ZrAl2Pb (space group Pmm2) by GGA-PBE -> density 6.846 g/cm³, mean distance to the nearest neighbour 2.963 Å, lattice constant a 3.142 Å, lattice constant b 5.129 Å, lattice constant c 5.304 Å, mean distance from the Pb site to its 12 nearest neighbours 3.138 Å
BaAl2HfO6 (space group R32) by MACE-MPA-0 (machine-learned potential) (remark: without LO-TO splitting) -> highest zone-center phonon 739 cm⁻¹
AlC₃RuTi₅ (space group R3m, rhombohedral) by r²SCAN -> theoretical band gap 0.00 eV
Fe₂Mn (space group I4/mmm, tetragonal) by r²SCAN (remark: doubtful: it includes the strain energy of another functional's geometry) -> formation energy 0.48 eV per atom
orthorhombic N₂SiZn (space group Pna2₁, orthorhombic), at 10 GPa by GGA-PBEsol -> theoretical smallest direct gap 3.910 eV
KS₃SeTeY₃ (space group P6̄, hexagonal) by revPBE -> theoretical smallest direct gap 1.311 eV
PbSSeSn, 2D sheet by GGA-PBEsol (remark: doubtful) -> ionization energy 3.75 eV
Al₂InO₆Sc (space group R3, rhombohedral), +2% biaxial strain in the (10-10) plane by GGA-PBEsol -> volume 10.3 Å³ per atom
K₃Nb₂O₉Ta (space group Amm2, orthorhombic), +3% biaxial strain in the (100) plane by r²SCAN -> electron effective mass 0.62 electron masses
C₂Si (space group P3̄m1, trigonal), +1% biaxial strain in the (0001) plane by non-SCC DFTB (tight binding) -> lowest optical phonon at the zone centre (negative if imaginary) 225.1 cm⁻¹
ordered Na₀.₅Li₀.₅TaO₂ (space group P3̄m1, trigonal) by PET-MAD-S 1.6 (machine-learned potential) -> elastic constant C44 71.44 GPa, Poisson's ratio (Hill average) 0.206, longitudinal speed of sound in a polycrystal 5.561 km/s, transverse speed of sound in a polycrystal 3.384 km/s, elastic Debye temperature 513.7 K
GeSb₂SeTe₃ (space group R3m, rhombohedral) by r²SCAN (remark: doubtful) -> density of states within about 0.2 eV of the Fermi level 0.249 states/eV per atom
pyrochlore Pb2Ta2O7 (space group Fd-3m) by MACE-MPA-0 (machine-learned potential) -> formation energy -2.43 eV per atom
Ge₃V₅ (space group I4/mcm, tetragonal) by GGA-PBEsol -> formation energy -0.44 eV per atom; vs measured: formation enthalpy -331.8 kJ/mol (tetragonal, 298 K)
ZnGeN2 (space group P3m1), +0.8% uniaxial strain along [11-20] by GGA-PBE -> lattice constant a 3.210 Å, lattice constant c 5.349 Å, density 5.744 g/cm³, mean distance to the nearest neighbour 1.893 Å, shortest distance from Ge to its first shell of neighbours 1.797 Å, longest distance from Ge to its first shell of neighbours 2.002 Å
Al₄NiPd (space group P4/mmm, tetragonal) by GGA-PBE -> density of states within about 0.2 eV of the Fermi level 0.458 states/eV per atom
HfO₉Pb₃SnZr (space group Pm, monoclinic), +0.5% uniaxial strain along [100] by GGA-PBEsol -> volume 14.1 Å³ per atom
LiNbCl6, sheet by GGA-PBEsol -> ionization energy 7.48 eV
BGa₆Si₂ (space group P6̄2m, hexagonal) by GGA-PBE -> formation energy 0.34 eV per atom
O₃SrTi (space group Imma, orthorhombic) by rev-vdW-DF2 -> electron effective mass 0.59 electron masses; vs measured: O3SrTi (Pm-3m): electron mass 1.5 mₑ (a cyclotron mass, at a low temperature, by quantum oscillations, on electron-doped single crystals)
GeSiW (space group P3₂12, trigonal), +0.75% uniaxial strain along [0001] by PBE0 -> theoretical band gap 1.04 eV
TeZn (space group P6₃mc, hexagonal) by PET-MAD-S 1.6 (machine-learned potential) (remark: without LO-TO splitting) -> highest zone-center phonon 196 cm⁻¹; vs measured: TeZn (zinc blende, F-43m): highest zone-centre phonon 177 cm⁻¹ (single crystal, 300 K, off-resonance Raman)
ordered CuGa₀.₅In₀.₅O₂ (space group P3̄m1, trigonal) by MACE-MPA-0 (machine-learned potential) -> elastic constant C44 27.30 GPa
HfN₄Sn₂ (space group P2₁/m, monoclinic), at 5 GPa by GGA-PBE -> volume 15.9 Å³ per atom